Calculated properties

CaMn2Bi2 [I4/mmm] (at 0.5 gigapascals) was studied in SOGGA, where its mean density of states in a window of roughly ±0.2 eV centred on E_F equals 0.305 states/eV per atom and its largest local spin magnetic moment μ_spin equals 3.553 μ_B. When CaMn2Bi2 (trigonal CaAl2Si2-type, P-3m1) at ambient pressure is measured, the ordered moment is 3.85 μB (for Mn, neutron diffraction).
La2Ag2SbP [P-6m2] was studied in AM05, where its mean density of states in a window of roughly ±0.2 eV centred on E_F equals 0.858 states/eV per atom.
Mg3AlN3 [P4/mmm] was studied in TPSS, where its mean density of states in a window of roughly ±0.2 eV centred on E_F equals 0.392 states/eV per atom.
Within LDA, IrPdCuGa [F-43m] (at 2.5 gigapascals) is found to have a mean density of states in a window of roughly ±0.2 eV centred on E_F of 0.335 states/eV per atom and an average Fermi velocity of 5.838 10⁵ m/s.
Within PBEsol, Sc3RhIn2 [P4/mmm] is found to have a mean density of states in a window of roughly ±0.2 eV centred on E_F of 0.649 states/eV per atom.
Within LDA, Ba2Bi3 [Immm] (biaxial ε_∥ = -1%, (001) plane) is found to have a mean density of states in a window of roughly ±0.2 eV centred on E_F of 0.461 states/eV per atom.
Within SCAN, C15 NbCr2 [Fd-3m] (-1.2% uniaxial deformation along [110]) is found to have a mean density of states in a window of roughly ±0.2 eV centred on E_F of 1.056 states/eV per atom.
Within r2SCAN+D3(BJ), Nb2CdCl6 [C2/m] is found to have a mean density of states in a window of roughly ±0.2 eV centred on E_F of 0.221 states/eV per atom.
Within SCAN, HfCrN [P4/nmm] is found to have a mean density of states in a window of roughly ±0.2 eV centred on E_F of 0.475 states/eV per atom.
Within PBEsol, W4Pt [R-3m] (lattice fixed to that of V4Pt) is found to have a mean density of states in a window of roughly ±0.2 eV centred on E_F of 0.751 states/eV per atom, an isotropically averaged Drude plasma energy of 6.121 eV, an ab-plane unscreened plasma frequency of 5.610 eV, a bulk resistivity × MFP, directional mean of 7.066 10⁻¹⁶ Ω m², a basal-plane ρλ of 8.172 10⁻¹⁶ Ω m² and a ρλ product along [001] of 5.561 10⁻¹⁶ Ω m².
MgCdHgCuO4 [Cm] was studied in PBEsol, where its mean density of states in a window of roughly ±0.2 eV centred on E_F equals 0.193 states/eV per atom, its spin polarisation of the electronic states near the Fermi level equals 53.84 % and its largest local spin magnetic moment μ_spin equals 0.545 μ_B.
Nb2Ir3 [Immm] was studied in LDA, where its mean density of states in a window of roughly ±0.2 eV centred on E_F equals 0.870 states/eV per atom.
Within PBEsol, RuCoPbO6 [P312] (at 8 GPa) is found to have a mean density of states in a window of roughly ±0.2 eV centred on E_F of 0.464 states/eV per atom, a spin polarisation of the electronic states near the Fermi level of 26.51 % and a largest local spin magnetic moment μ_spin of 0.522 μ_B.
Within PBEsol, CoNiSn2 [P-3m1] is found to have a mean density of states in a window of roughly ±0.2 eV centred on E_F of 0.615 states/eV per atom, an average Fermi velocity of 5.539 10⁵ m/s, a Hill shear modulus of 54.84 GPa, an isotropic Young's modulus in the Voigt–Reuss–Hill (VRH) scheme of 144.8 GPa, a second-order elastic constant C11 of 179.6 GPa and a second-order elastic constant C12 of 117.1 GPa.
ZrC2 [P6/mmm] (lattice fixed to that of ZrB2) was studied in AM05, where its mean density of states in a window of roughly ±0.2 eV centred on E_F equals 0.310 states/eV per atom and its average Fermi velocity equals 8.319 10⁵ m/s.
Sc2Ni2Te [P-6m2] was studied in HSE06, where its mean density of states in a window of roughly ±0.2 eV centred on E_F equals 0.667 states/eV per atom.